Formula; Symmetry; measured; Functional; Result
LiSn₃; F4̄3m; -; r²SCAN, quasi-harmonic to first order; "direction-averaged linear expansion coefficient α_L(300 K) computed with the r2SCAN functional 12.6 ×10⁻⁶ K⁻¹; r²SCAN mean coefficient of linear thermal expansion (CLTE) between 300 and 1000 K 13.2 ×10⁻⁶ K⁻¹; Grüneisen γ (300 K, r²SCAN) 1.01; isochoric temperature derivative of pressure at 300 K from r2SCAN 1.37 MPa/K"
Tm₃ScNi₈Sn₄; Pm3̄m; -; r²SCAN, quasi-harmonic to first order; "direction-averaged linear expansion coefficient α_L(300 K) computed with the r2SCAN functional 17.0 ×10⁻⁶ K⁻¹; r²SCAN mean coefficient of linear thermal expansion (CLTE) between 300 and 1000 K 17.5 ×10⁻⁶ K⁻¹; Grüneisen γ (300 K, r²SCAN) 2.56; isochoric temperature derivative of pressure at 300 K from r2SCAN 6.55 MPa/K"
Ni₃B; Pnma; -; r²SCAN, quasi-harmonic to first order; "direction-averaged linear expansion coefficient α_L(300 K) computed with the r2SCAN functional 9.9 ×10⁻⁶ K⁻¹; r²SCAN mean coefficient of linear thermal expansion (CLTE) between 300 and 1000 K 11.3 ×10⁻⁶ K⁻¹; Grüneisen γ (300 K, r²SCAN) 1.87; isochoric temperature derivative of pressure at 300 K from r2SCAN 7.21 MPa/K"
BaCu2Se2; I4/mmm; BaCu2Se2 (Pnma): Grüneisen parameter 2.03 (295 K, heat capacity with expansion and bulk modulus from synchrotron XRD); r²SCAN, quasi-harmonic to first order; "direction-averaged linear expansion coefficient α_L(300 K) computed with the r2SCAN functional 26.6 ×10⁻⁶ K⁻¹; Grüneisen γ (300 K, r²SCAN) 2.57; isochoric temperature derivative of pressure at 300 K from r2SCAN 4.81 MPa/K"
SrS₂; I4/mcm; -; r²SCAN, quasi-harmonic to first order; "direction-averaged linear expansion coefficient α_L(300 K) computed with the r2SCAN functional 14.5 ×10⁻⁶ K⁻¹; r²SCAN mean coefficient of linear thermal expansion (CLTE) between 300 and 1000 K 15.2 ×10⁻⁶ K⁻¹; Grüneisen γ (300 K, r²SCAN) 1.42"
Ca₂Ir₃Al₉; Cmcm; -; r²SCAN, quasi-harmonic to first order; "direction-averaged linear expansion coefficient α_L(300 K) computed with the r2SCAN functional 9.3 ×10⁻⁶ K⁻¹; r²SCAN mean coefficient of linear thermal expansion (CLTE) between 300 and 1000 K 10.0 ×10⁻⁶ K⁻¹; Grüneisen γ (300 K, r²SCAN) 1.46; isochoric temperature derivative of pressure at 300 K from r2SCAN 3.23 MPa/K"
WTcSb; F4̄3m; -; r²SCAN, quasi-harmonic to first order; "direction-averaged linear expansion coefficient α_L(300 K) computed with the r2SCAN functional 5.7 ×10⁻⁶ K⁻¹; r²SCAN mean coefficient of linear thermal expansion (CLTE) between 300 and 1000 K 5.9 ×10⁻⁶ K⁻¹; Grüneisen γ (300 K, r²SCAN) 1.68"
K₂HgSiSe₄; I4̄2m; -; r²SCAN+rVV10, quasi-harmonic to first order; "direction-averaged linear expansion coefficient α_L(300 K) computed with the r2SCAN functional 24.9 ×10⁻⁶ K⁻¹; Grüneisen γ (300 K, r²SCAN) 1.35"
PmNbO₄; C2/c; -; r²SCAN, quasi-harmonic to first order; "direction-averaged linear expansion coefficient α_L(300 K) computed with the r2SCAN functional 13.1 ×10⁻⁶ K⁻¹; r²SCAN mean coefficient of linear thermal expansion (CLTE) between 300 and 1000 K 14.2 ×10⁻⁶ K⁻¹; Grüneisen γ (300 K, r²SCAN) 1.91; isochoric temperature derivative of pressure at 300 K from r2SCAN 4.59 MPa/K"
Os2TiAl; Fm-3m; -; r²SCAN, quasi-harmonic to first order; "direction-averaged linear expansion coefficient α_L(300 K) computed with the r2SCAN functional 6.1 ×10⁻⁶ K⁻¹; r²SCAN mean coefficient of linear thermal expansion (CLTE) between 300 and 1000 K 6.6 ×10⁻⁶ K⁻¹; Grüneisen γ (300 K, r²SCAN) 1.73"
CaAgSb; Pnma; -; r²SCAN, quasi-harmonic to first order; "direction-averaged linear expansion coefficient α_L(300 K) computed with the r2SCAN functional 19.4 ×10⁻⁶ K⁻¹; Grüneisen γ (300 K, r²SCAN) 1.99; isochoric temperature derivative of pressure at 300 K from r2SCAN 3.19 MPa/K"
TiVRe₂; Fm3̄m; -; r²SCAN, quasi-harmonic to first order; "direction-averaged linear expansion coefficient α_L(300 K) computed with the r2SCAN functional 5.4 ×10⁻⁶ K⁻¹; r²SCAN mean coefficient of linear thermal expansion (CLTE) between 300 and 1000 K 5.8 ×10⁻⁶ K⁻¹; Grüneisen γ (300 K, r²SCAN) 1.64"
NdCo₂B₂; P2₁/c; -; r²SCAN, quasi-harmonic to first order; "direction-averaged linear expansion coefficient α_L(300 K) computed with the r2SCAN functional 6.4 ×10⁻⁶ K⁻¹; r²SCAN mean coefficient of linear thermal expansion (CLTE) between 300 and 1000 K 7.7 ×10⁻⁶ K⁻¹; Grüneisen γ (300 K, r²SCAN) 1.23; isochoric temperature derivative of pressure at 300 K from r2SCAN 3.29 MPa/K"
Ga₃Al₂SiSb₄; C2; -; r²SCAN, quasi-harmonic to first order; "direction-averaged linear expansion coefficient α_L(300 K) computed with the r2SCAN functional 5.9 ×10⁻⁶ K⁻¹; r²SCAN mean coefficient of linear thermal expansion (CLTE) between 300 and 1000 K 6.6 ×10⁻⁶ K⁻¹; Grüneisen γ (300 K, r²SCAN) 0.70; isochoric temperature derivative of pressure at 300 K from r2SCAN 0.99 MPa/K"
Zr₃Nb₆Ge₂C₇; R3̄m; -; r²SCAN, quasi-harmonic to first order; "direction-averaged linear expansion coefficient α_L(300 K) computed with the r2SCAN functional 6.8 ×10⁻⁶ K⁻¹; r²SCAN mean coefficient of linear thermal expansion (CLTE) between 300 and 1000 K 7.8 ×10⁻⁶ K⁻¹; Grüneisen γ (300 K, r²SCAN) 1.82; isochoric temperature derivative of pressure at 300 K from r2SCAN 4.54 MPa/K; r2SCAN lattice thermal expansion coefficient (1/a)(da/dT) at 300 K 3.8 ×10⁻⁶ K⁻¹; linear thermal expansion coefficient along the b axis at 300 K (r2SCAN) 3.8 ×10⁻⁶ K⁻¹"
chalcopyrite CaGeN₂; -; -; r²SCAN, quasi-harmonic to first order; "direction-averaged linear expansion coefficient α_L(300 K) computed with the r2SCAN functional 8.9 ×10⁻⁶ K⁻¹; Grüneisen γ (300 K, r²SCAN) 1.25; isochoric temperature derivative of pressure at 300 K from r2SCAN 2.91 MPa/K; r2SCAN lattice thermal expansion coefficient (1/a)(da/dT) at 300 K -1.7 ×10⁻⁶ K⁻¹; linear thermal expansion coefficient along the b axis at 300 K (r2SCAN) -1.7 ×10⁻⁶ K⁻¹; coefficient of linear thermal expansion parallel to c at 300 K from DFT with the r2SCAN functional 30.1 ×10⁻⁶ K⁻¹"
K2Te; Fm-3m; -; r²SCAN+rVV10, quasi-harmonic to first order; "direction-averaged linear expansion coefficient α_L(300 K) computed with the r2SCAN functional 24.7 ×10⁻⁶ K⁻¹; Grüneisen γ (300 K, r²SCAN) 1.21; isochoric temperature derivative of pressure at 300 K from r2SCAN 1.10 MPa/K"
K4OBr2; I4/mmm; -; r²SCAN, quasi-harmonic to first order; "direction-averaged linear expansion coefficient α_L(300 K) computed with the r2SCAN functional 38.0 ×10⁻⁶ K⁻¹; Grüneisen γ (300 K, r²SCAN) 1.58; isochoric temperature derivative of pressure at 300 K from r2SCAN 1.99 MPa/K"
Ru₂TiSi; Fm3̄m; -; r²SCAN, quasi-harmonic to first order; "direction-averaged linear expansion coefficient α_L(300 K) computed with the r2SCAN functional 6.5 ×10⁻⁶ K⁻¹; r²SCAN mean coefficient of linear thermal expansion (CLTE) between 300 and 1000 K 7.1 ×10⁻⁶ K⁻¹; Grüneisen γ (300 K, r²SCAN) 1.85"
MoCoB4; P-6m2; -; r²SCAN, quasi-harmonic to first order; "direction-averaged linear expansion coefficient α_L(300 K) computed with the r2SCAN functional 5.1 ×10⁻⁶ K⁻¹; r²SCAN mean coefficient of linear thermal expansion (CLTE) between 300 and 1000 K 7.0 ×10⁻⁶ K⁻¹; Grüneisen γ (300 K, r²SCAN) 1.29; isochoric temperature derivative of pressure at 300 K from r2SCAN 4.11 MPa/K"
NaTlTe; P4/nmm; -; r²SCAN+rVV10, quasi-harmonic to first order; "direction-averaged linear expansion coefficient α_L(300 K) computed with the r2SCAN functional 31.4 ×10⁻⁶ K⁻¹; Grüneisen γ (300 K, r²SCAN + dispersion correction) 1.6; isochoric temperature derivative of pressure at 300 K from r2SCAN 2.03 MPa/K"
LaPd₃S₄; Pm3̄n; -; r²SCAN, quasi-harmonic to first order; "direction-averaged linear expansion coefficient α_L(300 K) computed with the r2SCAN functional 8.6 ×10⁻⁶ K⁻¹; r²SCAN mean coefficient of linear thermal expansion (CLTE) between 300 and 1000 K 9.3 ×10⁻⁶ K⁻¹; Grüneisen γ (300 K, r²SCAN) 1.39; isochoric temperature derivative of pressure at 300 K from r2SCAN 2.74 MPa/K"